C20H12F2N4O4 in C2/c, biaxial ε_∥ = +1%, (100) plane by rVV10 -> volume 10.0 Å³/atom
CoPdZn6 in P4/mmm, at a pressure of 5 GPa by r2SCAN meta-GGA -> volume 12.8 Å³/atom
copper metavanadate in P-1, uniaxial strain ε = +1% along [001] by MACE-MPA-0+D3(BJ) (machine-learned potential) -> volume 12.4 Å³/atom
Tl2Pd3Se4 in Fmmm by MACE-MPA-0 (machine-learned potential) (remark: doubtful: it relaxed to a cell whose proportions differ from the given one's by over 8%) -> volume 26.5 Å³/atom
CdI3Na in R-3, biaxial ε_∥ = -2%, (0001) plane by PET-OMat-S (machine-learned potential) -> volume 37.5 Å³/atom
iron monoboride in Pnma by GGA-PBEsol -> volume 7.7 Å³/atom [observed: volume 8.23 Å³/atom (300 K, diffraction)]
AsGa2In3Sb4 in R3m, biaxial ε_∥ = +0.5%, (0001) plane by r2SCAN meta-GGA -> volume 31.5 Å³/atom
manganese dihydride in I4/mmm, at a pressure of 10 GPa by r2SCAN meta-GGA (remark: not the ground state) -> volume 6.1 Å³/atom